{"formula": "cubic MnNi₆Cu", "sg": "Fm3̄m, cubic", "xc": "r2SCAN", "elastic shear modulus [GPa]": 84, "Young's modulus of elasticity [GPa]": 221}
{"formula": "aragonite-type LaBO₃", "case": "temperature: 300", "xc": "r2SCAN", "κ_L along the highest-κ direction at room temperature (r2SCAN, BTE) [W/(m·K)]": 4.34, "κ_L (avg., isotopically pure, 300 K, r2SCAN-BTE) [W/(m·K)]": 4.57, "4-phonon to total scattering rate ratio for heat-carrying modes (phonon BTE, r2SCAN, 300 K) [%]": 6.0, "phonon mean-free-path at a normalised accumulated thermal conductivity of 0.5 at room temperature (Peierls–Boltzmann equation, r²SCAN) [nm]": 17.1, "κ_L along a at room temperature (BTE, r2SCAN) [W/(m·K)]": 4.16, "lattice thermal conductivity along the b axis at room temperature (BTE, r2SCAN) [W/(m·K)]": 4.04}
{"formula": "rhombohedral LiVO₃", "sg": "R3̄, rhombohedral", "xc": "DD-r2SCANH", "smallest vertical gap relative to the band gap E_g, both from DD-r2SCANH [eV]": 0.02}
{"formula": "monoclinic NaV₂Te₄", "sg": "C2/m, monoclinic", "case": "(100) face", "xc": "PBEsol", "work function Φ [eV]": 2.3}
{"formula": "tetragonal TlCd₄O₄", "sg": "I4/m, tetragonal", "xc": "PBEsol", "elastic shear modulus [GPa]": 31, "Young's modulus of elasticity [GPa]": 82}
{"formula": "T′-La₂CuO₄", "sg": "I4/mmm, tetragonal", "case": "start: r²SCAN", "xc": "G0W0@r2SCAN", "r2SCAN+G0W0 band gap [eV]": 1.67, "minimum direct quasiparticle gap within a single spin channel (G_0W_0, r²SCAN starting point) [eV]": 2.14, "exchange splitting of the conduction band minimum from G0W0 on top of r2SCAN [eV]": 0.00, "exchange splitting of the valence band maximum from G₀W₀ on top of r²SCAN [eV]": 0.00}
{"formula": "monoclinic Ba₄HgSi", "sg": "P2₁/m, monoclinic", "xc": "r2SCAN", "elastic shear modulus [GPa]": 9, "Young's modulus of elasticity [GPa]": 23}
{"formula": "cubic Ta₇MnFe₈Sb₇Te", "sg": "F4̄3m, cubic", "case": "(111) face", "xc": "r2SCAN", "specific surface energy [J m-2]": 1.8}
{"formula": "monoclinic ordered RuTe₁.₅Se₀.₅", "sg": "P2₁, monoclinic", "xc": "HSE06", "V/N [Å³/atom]": 21}
{"formula": "rhombohedral BiGaO₂", "sg": "R3̄m, rhombohedral", "xc": "r2SCAN, from the optical spectrum", "plasma frequency of the conduction electrons [eV]": 7.28}
{"formula": "La3Co2Ga3O12", "sg": "Ia-3d", "xc": "r2SCAN", "D_calc [g/cm³]": 6.32, "signed distance to the hull of all other phases (positive above) [meV/atom]": 58, "cohesive energy [eV atom⁻¹]": 5.69}
{"formula": "orthorhombic NiSi₃P₄", "sg": "Pmn2₁, orthorhombic", "xc": "r2SCAN", "formation energy [eV atom⁻¹]": -0.3}
{"formula": "RbB2PO6", "sg": "Pna21", "xc": "HSE06", "calculated direct gap E_g^dir [eV]": 7.39, "calculated fundamental gap including spin–orbit effects [eV]": 7.23}
{"formula": "trigonal AlSbSiB₃N₃Te", "sg": "P3, trigonal", "xc": "r2SCAN+rVV10", "calculated direct gap E_g^dir [eV]": 0.73}
{"formula": "tetragonal Ti₅Sn₂H₈", "sg": "P4/mmm, tetragonal", "case": "(001) face", "xc": "PBEsol", "work function Φ [eV]": 4.8}
{"formula": "cubic perovskite CsCdBr3", "sg": "Pm-3m", "case": "temperature: 600, doping: 21", "xc": "r2SCAN", "ratio of the maximum n-type power factor along the best axis to the worst-axis power factor at the same carrier concentration and 600 K": 1.0, "complexity factor N_v*K* for p-type doping of 10²¹ carriers/cm³ at 600 K": 3.6, "p-type power factor anisotropy at 600 K (best-axis peak over worst-axis value at the same doping)": 1.0}
{"formula": "monoclinic FeNiSi₂", "sg": "P2₁, monoclinic", "case": "(001) face", "xc": "r2SCAN", "specific surface energy [J m-2]": 1.8}
{"formula": "monoclinic CuTi₂O₅", "sg": "C2/c, monoclinic", "xc": "Boltzmann equation in r2SCAN+U", "remark": "without scattering by spins", "κ_L,max/κ_L,min at room temperature from the r²SCAN+U phonon BTE": 1.41, "minimum over directions of the lattice thermal conductivity κ_l at room temperature from Boltzmann transport using r2SCAN with a Hubbard U correction [W/(m·K)]": 4.77, "average lattice thermal conductivity at room temperature (r2SCAN+U) [W/(m·K)]": 5.45}
{"formula": "hexagonal Ba₃SnO", "sg": "P6₃/mmc, hexagonal", "xc": "HSEsol", "V/N [Å³/atom]": 32, "experiment": "Ba3SnO (Pm-3m): volume = 32.34 Å³/atom (diffraction)"}
{"formula": "monoclinic SbTe₂", "sg": "C2/m, monoclinic", "case": "temperature: 900, bands: hse06, carriers: electrons, doping: 19", "xc": "perturbation theory (r2SCAN)", "high-frequency dielectric constant used as input to AMSET": 23.7}
{"formula": "monoclinic KTe₂", "sg": "C2/c, monoclinic", "xc": "r2SCAN", "D_calc [g/cm³]": 4.18, "signed distance to the hull of all other phases (positive above) [meV/atom]": 32, "cohesive energy [eV atom⁻¹]": 2.49}
{"formula": "tetragonal ordered Y₂In₀.₅Al₀.₅Si₂", "sg": "P4/m, tetragonal", "case": "(100) face", "xc": "r2SCAN", "work function Φ [eV]": 3.9}
{"formula": "orthorhombic BaSn₄", "sg": "Cmcm, orthorhombic", "xc": "r2SCAN", "net spin moment [μ_B/atom]": 0.0}
{"formula": "rhombohedral Li₃Ti₃Ta₂Co₅Ge₅", "sg": "R3m, rhombohedral", "xc": "r2SCAN", "bulk modulus K [GPa]": 169}
{"formula": "cubic Mg₆Ni₁₆As₇", "sg": "Fm3̄m, cubic", "xc": "a learned potential, quasi-harmonic to first order, on a structure that the potential relaxed and DFT didn't", "average linear thermal expansion coefficient at room temperature (machine-learning potential) [ppm/°C]": 14.8, "average linear CTE (300–1000 K, MLIP) [ppm/°C]": 15.6, "MLIP-predicted mode-averaged Gruneisen parameter at room temperature": 2.10, "thermal pressure coefficient at room temperature from a machine-learning potential [MPa/K]": 6.22, "a-axis CTE at room temperature (MLIP) [ppm/°C]": 14.8, "α_b (300 K, MLIP) [ppm/°C]": 14.8}
{"formula": "cubic MgTe", "sg": "F4̄3m, cubic", "xc": "r2SCAN with the gap of HSE06, with independent particles", "largest principal static electronic refractive index n(0)": 2.28, "single-oscillator energy E_0 [eV]": 6.0}
{"formula": "rhombohedral Nd₃Th₄N₇", "sg": "R3, rhombohedral", "xc": "r2SCAN", "formation energy [eV atom⁻¹]": -1.7}
{"formula": "triclinic Zn₃As₂", "sg": "P1̄, triclinic", "xc": "r2SCAN", "D_calc [g/cm³]": 5.65, "signed distance to the hull of all other phases (positive above) [meV/atom]": 21, "cohesive energy [eV atom⁻¹]": 2.23, "experiment": "Zn3As2 (tetragonal): density = 5.58 g/cm³"}
{"formula": "hexagonal CoBe₂", "sg": "P6̄2m, hexagonal", "xc": "r2SCAN", "remark": "the magnetic order is undecided", "site magnetic moment (max.) [μ_B]": 1.15, "magnetization [T]": 0.48, "absolute value of the spin polarization at E_F [%]": 5, "E(lowest non-FM order) − E(FM) [meV per magnetic atom]": 1}
{"formula": "orthorhombic Mo₃C₂", "sg": "Pnnm, orthorhombic", "xc": "r2SCAN", "V/N [Å³/atom]": 12}
{"formula": "monoclinic SrGd₃Ti₄O₁₂", "sg": "Pm, monoclinic", "xc": "r2SCAN", "elastic shear modulus [GPa]": 85, "Young's modulus of elasticity [GPa]": 221}
{"formula": "hexagonal ZrTi₂", "sg": "P6/mmm, hexagonal", "case": "(213̄1) face", "xc": "r2SCAN", "specific surface energy [J m-2]": 2.0}